DFT results

- tetragonal FeMn₂CSn in P4/mmm, no. 123: PBEsol DOS within ~0.2 eV of EF 0.901 states/eV per atom, degree of spin polarisation around EF -12.82 %, largest local spin magnetic moment μ_spin 1.282 μ_B
- monoclinic TiNb₂TaC₄ in P2/m, no. 10, +2.4% uniaxial strain parallel to [010]: r2SCAN+rVV10 DOS within ~0.2 eV of EF 0.338 states/eV per atom, strain energy Es 9.726 meV per atom, uniaxial tensile stress (negative in compression) 11.52 GPa
- KNaGe7 in P3m1: r2SCAN+SOC (remark: doubtful) DOS within ~0.2 eV of EF 0.228 states/eV per atom
- tetragonal TiHfCN in P4/mmm, no. 123, (001) in-plane biaxial strain of +2.25%, no out-of-plane cell relaxation: PBE DOS within ~0.2 eV of EF 0.309 states/eV per atom, average Fermi velocity 6.439 10⁵ m/s, strain energy Es 21.89 meV per atom, ⟨σ∥⟩ (tension positive) 13.46 GPa
- L10 FeNi in P4/mmm, no. 123: PBE DOS within ~0.2 eV of EF 0.613 states/eV per atom, average Fermi velocity 4.588 10⁵ m/s, degree of spin polarisation around EF -32.36 %, largest local spin magnetic moment μ_spin 2.589 μ_B [experiment: FeNi (alloy, Fm-3m): ordered moment 2.6 μB (for Fe, neutron diffuse scattering)]
- hexagonal NiCu in P6̄m2, no. 187: PBEsol (remark: doubtful) DOS within ~0.2 eV of EF 1.250 states/eV per atom
- monoclinic IrCoNi₂Si₄ in Pm, no. 6, (001) biaxial strain, ε = -1.5%: r2SCAN DOS within ~0.2 eV of EF 0.327 states/eV per atom
- cubic MoCo in Pm3̄m, no. 221: RPBE DOS within ~0.2 eV of EF 1.219 states/eV per atom, average Fermi velocity 3.734 10⁵ m/s, degree of spin polarisation around EF -3.96 %, largest local spin magnetic moment μ_spin 1.636 μ_B, ΔE (vs. P4/mmm phase) 122.2 meV per atom
- rhombohedral Li₄AuInSn₂ in R3̄m, no. 166: revPBE DOS within ~0.2 eV of EF 0.312 states/eV per atom
- orthorhombic LiZr₂NiIn in Cmmm, no. 65, (001) biaxial strain, ε = +1%: LAK DOS within ~0.2 eV of EF 0.752 states/eV per atom, strain energy Es 0.966 meV per atom, ⟨σ∥⟩ (tension positive) 0.972 GPa
- orthorhombic Fe₂PtPd in Cmmm, no. 65, at p = 8 GPa: PBEsol DOS within ~0.2 eV of EF 0.618 states/eV per atom, average Fermi velocity 4.485 10⁵ m/s, degree of spin polarisation around EF -39.86 %, largest local spin magnetic moment μ_spin 2.783 μ_B
- hexagonal TiNbS₂Se₂ in P6̄m2, no. 187, at p = 1.5 GPa: PBE+D3(BJ) DOS within ~0.2 eV of EF 0.528 states/eV per atom
- Sn in Fm-3m: LDA DOS within ~0.2 eV of EF 0.513 states/eV per atom
- hexagonal ZrWS₄ in P6̄m2, no. 187: vdW-DF (remark: doubtful) DOS within ~0.2 eV of EF 0.142 states/eV per atom
- monoclinic Si₄C₃Ge in Cm, no. 8: revPBE DOS within ~0.2 eV of EF 0.109 states/eV per atom
- beta-NiAl: PBE DOS within ~0.2 eV of EF 0.416 states/eV per atom, average Fermi velocity 7.308 10⁵ m/s
- trigonal LiAuB₂C₂ in P3̄m1, no. 164: LDA (VWN) DOS within ~0.2 eV of EF 0.269 states/eV per atom
- Hf4ZnSn in C2/m, +3% biaxial strain in the (001) plane: revPBE DOS within ~0.2 eV of EF 0.452 states/eV per atom, strain energy Es 19.23 meV per atom, ⟨σ∥⟩ (tension positive) 4.775 GPa
- WTaS₃Te, atomically thin sheet: WC DOS within ~0.2 eV of EF 0.423 states/eV per atom
- hexagonal BaVS₃ in P6₃/mmc, no. 194: PBEsol DOS within ~0.2 eV of EF 0.722 states/eV per atom, degree of spin polarisation around EF 81.73 %, largest local spin magnetic moment μ_spin 0.701 μ_B
- NbWS₄, atomically thin sheet, uniaxially strained in-plane by -2%, normal to a shortest lattice vector: PBEsol DOS within ~0.2 eV of EF 0.466 states/eV per atom, strain energy Es 4.587 meV per atom, uniaxial membrane stress (negative in compression) -2.413 N/m
- rhombohedral HgZnSTe in R3m, no. 160: PBEsol DOS within ~0.2 eV of EF 0.062 states/eV per atom
- trigonal ZrTiVN₃ in P3m1, no. 156, +1.6% strain along the [11̄00] axis, no transverse cell relaxation: r2SCAN DOS within ~0.2 eV of EF 0.515 states/eV per atom, strain energy Es 3.527 meV per atom, uniaxial tensile stress (negative in compression) 7.208 GPa
- monoclinic RuRh in C2, no. 5, at p = 4 GPa: AM05 DOS within ~0.2 eV of EF 0.894 states/eV per atom